Computed values

Q: What does r2SCAN+D3(BJ) give for ordered W0.5Mo0.5S1.75Se0.25 (space group Pm, no. 6)?
A: The lattice constant a is 5.516 Å, the lattice constant b is 3.185 Å, the lattice constant c is 12.46 Å, the density is 6.544 g/cm³, the mean distance to the nearest neighbour is 2.410 Å and the β of the conventional cell is 90.03 °.

Task: estimate the DFT-r2SCAN result for ordered ZnSi0.25Ge0.75N2 (space group P1, no. 1) ([010] axis strained uniaxially by -1.2%).
Answer: lattice constant a 5.425 Å, lattice constant b 5.368 Å, lattice constant c 6.364 Å, density 5.553 g/cm³, mean distance to the nearest neighbour 1.852 Å and shortest distance from Si to its first shell of neighbours 1.744 Å

Task: estimate the DFT-PBEsol result for TiTaSiGe (space group Pmmm) (-1.5% biaxial strain in the (001) plane).
Answer: lattice constant a 3.518 Å, lattice constant b 4.537 Å, lattice constant c 7.659 Å, density 8.953 g/cm³, mean distance to the nearest neighbour 2.581 Å and shortest distance from Si to its first shell of neighbours 2.569 Å

Task: estimate the DFT-PBE result for M'-YTaO4 (space group P2/c) (-2% uniaxial strain along [010]).
Answer: lattice constant a 5.171 Å, lattice constant b 5.428 Å, lattice constant c 5.362 Å, density 7.419 g/cm³, mean distance to the nearest neighbour 1.992 Å and shortest distance from O to its first shell of neighbours 1.884 Å
As measured, YTaO4 (M' monoclinic, P2/c) has a density of 7.55 g/cm³ (lightly doped phosphor). As measured, YTaO4 (P2/c) has a = 5.108 Å (powder XRD, on the paper's own axes).

Task: estimate the DFT-PBE result for AgAl (space group P-6m2) (+2.4% uniaxial strain along [0001]).
Answer: lattice constant a 2.958 Å, lattice constant c 4.514 Å, density 6.547 g/cm³, mean distance to the nearest neighbour 2.830 Å, shortest distance from Ag to its first shell of neighbours 2.830 Å and longest distance from Ag to its first shell of neighbours 2.958 Å

Task: estimate the r2SCAN+D3(BJ) result for BeBrCl (space group Ima2) (-1% uniaxial strain along [001]).
Answer: lattice constant a 5.362 Å, lattice constant b 5.438 Å, lattice constant c 9.933 Å, density 2.852 g/cm³, mean distance to the nearest neighbour 2.080 Å and shortest distance from Cl to its first shell of neighbours 2.025 Å

Task: estimate the DFT-PBE result for HfFePd (space group P-62c).
Answer: lattice constant a 7.190 Å and lattice constant c 6.641 Å

Task: estimate the DFT-PBEsol result for AuBi3 (space group P4/mmm, no. 123) (P = 3 GPa).
Answer: lattice constant a 3.098 Å, lattice constant c 11.97 Å, density 11.91 g/cm³, mean distance to the nearest neighbour 2.830 Å, shortest distance from Bi to its first shell of neighbours 2.740 Å and longest distance from Bi to its first shell of neighbours 3.244 Å

Q: What does DFT-r2SCAN give for tetragonal calcium titanium oxide perovskite?
A: The lattice constant a is 5.372 Å, the lattice constant c is 7.794 Å, the density is 4.014 g/cm³, the mean distance to the nearest neighbour is 2.046 Å, the shortest distance from O to its first shell of neighbours is 1.949 Å and the longest distance from O to its first shell of neighbours is 1.950 Å.
In the lab, it shows a = 5.498, c = 7.783 Å (298 K, diffraction). In the lab, CaTiO3 (perovskite, Pnma) shows a density of 4 g/cm³ (approximate).

Q: What does PBE+D3(BJ) give for ordered TaWSe2.5Te1.5 (space group P3m1, no. 156) ((0001) in-plane biaxial strain of -2.25%)?
A: The lattice constant a is 3.331 Å, the lattice constant c is 26.66 Å, the density is 9.773 g/cm³, the mean distance to the nearest neighbour is 2.629 Å, the shortest distance from Se to its first shell of neighbours is 2.536 Å and the longest distance from Se to its first shell of neighbours is 2.575 Å.

Q: What does DFT-PBE give for Pb3Ge2Si (space group P3m1, no. 156) (P = 0.5 GPa)?
A: The lattice constant a is 4.497 Å, the lattice constant c is 11.03 Å, the density is 6.833 g/cm³, the mean distance to the nearest neighbour is 2.743 Å, the shortest distance from Ge to its first shell of neighbours is 2.763 Å and the longest distance from Ge to its first shell of neighbours is 2.781 Å.

Q: What does DFT-PBE give for GeSiCSn (space group Cm, no. 8) ((001) in-plane biaxial strain of -3%)?
A: The lattice constant a is 13.11 Å, the lattice constant b is 3.688 Å, the lattice constant c is 6.572 Å, the density is 5.320 g/cm³, the mean distance to the nearest neighbour is 2.102 Å and the shortest distance from Si to its first shell of neighbours is 1.920 Å.

Task: estimate the DFT-PBE result for SnSiGe2 (space group P-4m2).
Answer: lattice constant a 4.158 Å, lattice constant c 5.933 Å, density 4.728 g/cm³, mean distance to the nearest neighbour 2.514 Å, shortest distance from Ge to its first shell of neighbours 2.472 Å and longest distance from Ge to its first shell of neighbours 2.641 Å

Q: What does DFT-PBEsol give for Ti4HfCN4 (space group R3m, no. 160) ((0001) in-plane biaxial strain of -1.5%)?
A: The lattice constant a is 2.992 Å, the lattice constant c is 37.44 Å, the density is 7.517 g/cm³, the mean distance to the nearest neighbour is 2.120 Å, the shortest distance from Hf to its first shell of neighbours is 2.183 Å and the longest distance from Hf to its first shell of neighbours is 2.190 Å.

Task: estimate the DFT-PBE result for HfZr2TiO8 (space group I-42m).
Answer: lattice constant a 5.065 Å, lattice constant c 10.54 Å, density 6.598 g/cm³, mean distance to the nearest neighbour 1.988 Å, shortest distance from Ti to its first shell of neighbours 1.861 Å and longest distance from Ti to its first shell of neighbours 1.861 Å

Task: estimate the DFT-r2SCAN result for ordered Hf0.25Zr0.75Se2 (space group R-3m, no. 166).
Answer: lattice constant a 4.998 Å, lattice constant c 37.27 Å, density 6.697 g/cm³, mean distance to the nearest neighbour 2.675 Å, shortest distance from Hf to its first shell of neighbours 2.643 Å and longest distance from Hf to its first shell of neighbours 2.913 Å